## rhombohedral Al₆Ba₃NaKO₁₂ (R-3m, rhombohedral)
r²SCAN results
cell volume per atom: 20 Å³ per atom

## K3Sc10S15 (C2/m)
r²SCAN results
heat of formation: -2.1 eV/atom

## SrLaSiO3N (Pnma), (011) surface
r²SCAN results
specific surface energy: 1.2 J m-2

## FeSi-type RuSi (P2₁3, cubic), (321) slab
r²SCAN results
remark: may be polar
specific surface energy: 2.5 J m-2

## tetragonal WTi₄B₂HTe (I4/mcm, tetragonal), (001) slab
r²SCAN results
E_vac − E_F: 3.7 eV

## tetragonal TlCl (I4₁/amd, tetragonal)
r2SCAN+rVV10 results
cell volume per atom: 30 Å³ per atom
experimental value: TlCl (Pm-3m): volume = 29.68 Å³/atom (diffraction)

## triclinic Ga₁₈EuB₅ON₂₃ (P1, triclinic)
HSE results
calculated E_gap: 1.4 eV

## B1 GdN
r²SCAN results
cell volume per atom: 15 Å³ per atom
experimental value: volume = 15.62 Å³/atom (diffraction)

## triclinic K₁₅Ga₁₅O₂₈NH₂F₃ (P1, triclinic)
HSE results
calculated E_g^dir: 4.29 eV
calculated E_g (with SOC): 4.29 eV
mass density: 3.61 g/cm3
energy relative to the most stable decomposition products: 28 meV per atom

## BaScHf2N4 (R-3m)
r²SCAN results
heat of formation: -1.8 eV/atom

## Mn2CoAs3 (P63/mmc)
r²SCAN results
magnetic moment per atom: 1.4 Bohr magnetons per atom

## langasite-type TaAl₃Sr₃Si₂O₁₄
an estimate of Ce³⁺'s light (r2SCAN+U ΔSCF and a learned potential's force constants) results
estimated Stokes shift of the Ce³⁺ emission: 0.29 eV
est. emission FWHM per band (Ce³⁺ doublet, 300 K): 216 meV

## LiMgSbO4 (I-42d)
r²SCAN results
magnetic moment per atom: 0.0 Bohr magnetons per atom

## monoclinic Ti₄KO₄N₂ (P2₁/m, monoclinic), (001) slab, slab: large
the study of adsorption in BEEF-vdW (on RPBE's structures) results
BEEF-vdW ensemble spread in ΔE_ads(CO): 0.09 eV

## monoclinic Al₂Cd₂O₅ (Cc, monoclinic), gap: HSE06, wavelength: 589, thickness: 500
an independent-particle absorption spectrum (r2SCAN, shifted to HSE06's gap) results
calculated absorption onset offset E_onset − E_g: 0.65 eV
refractive index n (λ = 589 nm): 1.93
Δn at 589 nm: 0.006

## wurtzite AlP (P63mc)
HISS results
band gap calculated with HISS: 3.00 eV
calculated HISS minimum direct gap minus fundamental gap: 0.70 eV
experimental value: AlP (zincblende, F-43m): band gap = 2.52 eV (300 K, indirect)